Calculated properties

* Fe7Pb (space group I4/mmm, #139): HISS mean density of states in a window of roughly ±0.2 eV centred on EF 0.330 states/eV per atom, spin polarization near the Fermi level -30.58 %, largest on-site spin moment 3.211 Bohr magnetons
* VGe2 (space group P6222, #180), biaxially strained by -2% in the (0001) plane: optB86b-vdW (remark: doubtful: the average over energy may be far from the value at the Fermi level itself, and can even change the other way) mean density of states in a window of roughly ±0.2 eV centred on EF 0.653 states/eV per atom
* SnAs2Se2Te2 (space group I-4m2, #119), in the SnSb2Se2Te2 lattice: MN15-L (remark: doubtful) mean density of states in a window of roughly ±0.2 eV centred on EF 0.343 states/eV per atom
* PbSnCdSe3 (space group I4mm, #107), in the PbSnZnSe3 lattice: BEEF-vdW mean density of states in a window of roughly ±0.2 eV centred on EF 0.070 states/eV per atom
* Mg5Zr3 (space group I4/mmm, #139), biaxially strained by -1.5% in the (001) plane: LAK mean density of states in a window of roughly ±0.2 eV centred on EF 0.880 states/eV per atom
* L12 Mn3Ge, biaxially strained by +1.6% in the (111) plane: DFT-PBEsol mean density of states in a window of roughly ±0.2 eV centred on EF 1.177 states/eV per atom, Fermi-surface average of vF 1.817 10⁵ m/s, spin polarization near the Fermi level 57.44 %, largest on-site spin moment 1.704 Bohr magnetons, total energy per atom referenced to zero strain 7.551 meV atom⁻¹, average in-plane stress (σxx + σyy)/2 (tensile > 0) 6.443 GPa; vs experiment: unstrained Mn3Ge (Pm-3m): ordered moment = 0.87 μB (powder, for Mn, saturation magnetisation per Mn)
* MgPtNiIn (space group F-43m, #216), pressurized to 8 GPa: TM mean density of states in a window of roughly ±0.2 eV centred on EF 0.494 states/eV per atom, Fermi-surface average of vF 6.823 10⁵ m/s
* ScPd2Cd (space group Fm-3m, #225): DFT (r2SCAN) mean density of states in a window of roughly ±0.2 eV centred on EF 0.540 states/eV per atom, Fermi-surface average of vF 6.730 10⁵ m/s
* rock salt ZnTe (space group Fm-3m, #225): vdW-DF-C09 mean density of states in a window of roughly ±0.2 eV centred on EF 0.482 states/eV per atom, Fermi-surface average of vF 6.365 10⁵ m/s
* Ta2RuPt (space group Cmmm, #65): DFT (r2SCAN) mean density of states in a window of roughly ±0.2 eV centred on EF 0.501 states/eV per atom
* B19 VPt: DFT (r2SCAN) mean density of states in a window of roughly ±0.2 eV centred on EF 0.969 states/eV per atom, Fermi-surface average of vF 3.252 10⁵ m/s
* V5Ir4Pd (space group P4/mmm, #123): DFT-PBEsol mean density of states in a window of roughly ±0.2 eV centred on EF 1.066 states/eV per atom
* PtCo2CuAl4 (space group R-3m): BLYP mean density of states in a window of roughly ±0.2 eV centred on EF 0.336 states/eV per atom
* Nb2Au (space group C2/m, #12): hybrid DFT (HSE06) mean density of states in a window of roughly ±0.2 eV centred on EF 0.692 states/eV per atom
* V2CrC6 (space group P6/mmm, #191), in the V2CrB6 lattice: TM mean density of states in a window of roughly ±0.2 eV centred on EF 0.704 states/eV per atom, spin polarization near the Fermi level 28.80 %, largest on-site spin moment 1.772 Bohr magnetons
* Nb2PtPd3 (space group Pmm2): hybrid DFT (HSE06) mean density of states in a window of roughly ±0.2 eV centred on EF 0.462 states/eV per atom
* TiNi6As (space group P4/mmm, #123): hybrid DFT (HSE06) mean density of states in a window of roughly ±0.2 eV centred on EF 0.297 states/eV per atom
* Hf2TlC MAX phase, +1.5% strain applied along the [0001] axis: DFT-PBEsol mean density of states in a window of roughly ±0.2 eV centred on EF 0.243 states/eV per atom, total energy per atom referenced to zero strain 2.260 meV atom⁻¹, axial stress under uniaxial loading (tensile positive) 3.320 GPa
* YLuAu6 (space group Pmm2, #25), +1.5% strain applied along the [001] axis: DFT (r2SCAN) mean density of states in a window of roughly ±0.2 eV centred on EF 0.309 states/eV per atom, total energy per atom referenced to zero strain 1.507 meV atom⁻¹, axial stress under uniaxial loading (tensile positive) 1.557 GPa
* LaAlC (space group Cmcm, #63): DFT (LDA) mean density of states in a window of roughly ±0.2 eV centred on EF 0.205 states/eV per atom
* Pd6Si (space group P4/mmm), at 6 GPa: r²SCAN+SOC mean density of states in a window of roughly ±0.2 eV centred on EF 0.477 states/eV per atom
* Li2MgSn (space group F-43m, #216): sX-LDA mean density of states in a window of roughly ±0.2 eV centred on EF 0.073 states/eV per atom
* RhPdAs (space group P4/nmm, #129), under uniaxial strain of +1.6% in the [100] direction, other dimensions fixed: TASK mean density of states in a window of roughly ±0.2 eV centred on EF 0.141 states/eV per atom
* YCo2NiGa4 (space group R-3m, #166), -0.5% strain applied along the [0001] axis: hybrid DFT (HSE06) mean density of states in a window of roughly ±0.2 eV centred on EF 0.371 states/eV per atom, total energy per atom referenced to zero strain 0.188 meV atom⁻¹, axial stress under uniaxial loading (tensile positive) -0.725 GPa